Calculated properties

Task: estimate the r2SCAN result for SmCo2Al3 (P6/mmm, no. 191) (remark: doubtful: the run may have ended in a false, metastable or unconverged electronic or spin state).
Answer: net magnetic moment μ 1.27 μ_B/atom

Task: estimate the HSE06@PBE result for AlN (F-43m).
Answer: calculated E<sub>g</sub> (direct) 5.507 eV
Experiment gives AlN (F-43m) a smallest direct gap of 5.93 eV (film, spectroscopic ellipsometry).

Q: What does SevenNet-l3i5 (machine-learned potential) give for InAl2As3 (P3m1) (+1.6% uniaxial strain along [0001])?
A: The average volume per atom is 25.8 Å³/atom.

Q: What does r2SCAN give for BaCo<sub>2</sub>SbAsO<sub>8</sub> (R3) (at the lattice parameters of BaCo<sub>2</sub>AsPO<sub>8</sub>)?
A: The net magnetic moment μ is 0.46 μ_B/atom.

Q: What does r2SCAN give for Pb2SeTe (P2/m) (P2/m order)?
A: The average volume per atom is 32.1 Å³/atom.

Task: estimate the PBEsol result for ordered Ge<sub>0.75</sub>Si<sub>0.25</sub> (P3m1) (-1.5% biaxial strain parallel to (0001)).
Answer: unit-cell parameter a 3.906 Å, c-axis lattice parameter 13.09 Å, ρ<sub>calc</sub> 4.725 g/cm³, average nearest-neighbor distance 2.404 Å, smallest first-neighbour distance of germanium 2.401 Å and longest Ge bond length in the first coordination shell 2.464 Å

Task: estimate the PBE result for sphalerite-type cadmium selenide (uniaxial strain ∥ [001]: -1.5%).
Answer: ρ<sub>calc</sub> 5.344 g/cm³, average nearest-neighbor distance 2.683 Å, smallest first-neighbour distance of cadmium 2.683 Å, longest Cd bond length in the first coordination shell 2.683 Å and average Poisson strain 0.617 %
Experiment gives unstrained CdSe (sphalerite, F-43m) a density of 5.674 g/cm³.

Q: What does MACE-MPA-0 (machine-learned potential) give for pyrite-type ruthenium disulfide (Pa-3) (remark: doubtful: it includes the strain energy of another functional's geometry)?
A: The ΔH<sub>f</sub> is -0.53 eV atom⁻¹.
Experimentally, it has a formation enthalpy of -206 kJ/mol (298 K).

Task: estimate the RPBE result for Mn<sub>2</sub>PdZn (P4/mmm) (remark: not the ground state).
Answer: electronic density of states near the Fermi level (within about 0.2 eV) 0.579 states/eV per atom, average electron speed at the Fermi level 4.900 10⁵ m/s, spin polarization P close to the Fermi level -37.09 % and maximum local spin moment 3.701 μ_B

Q: What does r2SCAN give for LiCuCl<sub>2</sub> (R-3m)?
A: The CBM effective mass is 0.40 m_e.

Q: What does PBEsol give for Sc<sub>2</sub>SnHfO<sub>6</sub> (R-3) (at 3 GPa)?
A: The average volume per atom is 13.6 Å³/atom.

Q: What does PBE give for ordered Ga<sub>0.5</sub>Al<sub>0.5</sub>N (Cm)?
A: The smallest first-neighbour distance of gallium is 1.954 Å and the longest Ga bond length in the first coordination shell is 1.976 Å.